Rh3Ni2Y (space group Cmmm, orthorhombic); GGA-PBE; V/N: 15.8 A^3/atom
BiSbSeTe2 (space group R3m, rhombohedral); rev-vdW-DF2; V/N: 31.8 A^3/atom
Ga4SbAs2P (space group P-42m, tetragonal); DFT-LDA; V/N: 22.9 A^3/atom
GeSc2SeTe3 (space group Imm2, orthorhombic); MACE-MPA-0 (machine-learned potential); V/N: 28.6 A^3/atom
Sc2GeSiO7 (space group Cm); GGA-PBE; V/N: 12.3 A^3/atom
VNbTa2O10 (space group Pm, monoclinic); GGA-PBEsol; V/N: 13.4 A^3/atom
LuScS2 (space group P4/mmm); optB88-vdW; V/N: 18.7 A^3/atom
sphalerite ZnSe; GGA-PBEsol; V/N: 22.4 A^3/atom; vs experiment: volume 22.55 Å³/atom (diffraction)
MoHf3N4 (space group Pmn21, orthorhombic); DFT-LDA; V/N: 11.0 A^3/atom
ThOSe (space group P4/nmm); r²SCAN; V/N: 19.2 A^3/atom; vs experiment: volume 18.88 Å³/atom (100 K, diffraction)
ReAg2Cl6 (space group R-3); rev-vdW-DF2; V/N: 22.8 A^3/atom; vs experiment: volume 23.19 Å³/atom (293 K, diffraction)
PbSiCS (space group R3m, rhombohedral); PBEsol+D3; V/N: 21.6 A^3/atom
GaAl2P3 (space group Cmc21, orthorhombic); GFN1-xTB (tight binding); V/N: 21.7 A^3/atom
HfSiO4 (space group I41md); r²SCAN; V/N: 10.1 A^3/atom; vs experiment: HfSiO4 (I41/amd): volume 10.73 Å³/atom (diffraction)
CaCu5-type Ni5La; optB86b-vdW; V/N: 14.0 A^3/atom; vs experiment: volume 14.42 Å³/atom (diffraction)
ordered Si0.75Ge0.25O2 (space group P3, trigonal); MACE-MPA-0 (machine-learned potential); V/N: 16.8 A^3/atom
CdHgZn2Se4 (space group Pm); GGA-PBE; V/N: 26.8 A^3/atom
CrBr3 (space group R-3); r2SCAN+rVV10; V/N: 26.5 A^3/atom; vs experiment: volume 25.74 Å³/atom (diffraction)
CsCl-type HgLa; GGA-PBE; V/N: 30.0 A^3/atom; vs experiment: volume 28.25 Å³/atom (diffraction)
GeF2 (space group P41212, tetragonal); PET-MAD-S 1.6 (machine-learned potential); V/N: 16.7 A^3/atom; vs experiment: GeF2 (P212121): volume 16.73 Å³/atom (diffraction)
InGaP2 (space group Pmn21); r²SCAN; V/N: 22.9 A^3/atom
hcp Y (space group P63/mmc); GGA-PBEsol; V/N: 31.2 A^3/atom; vs experiment: volume 33.01 Å³/atom (diffraction)
ordered SnSe0.5S0.5 (space group P4/mmm, tetragonal); PET-OMat-S (machine-learned potential); V/N: 26.4 A^3/atom
ScAl3N4 (space group Pm-3m); PET-OMAD-S+D3(BJ) (machine-learned potential); V/N: 9.0 A^3/atom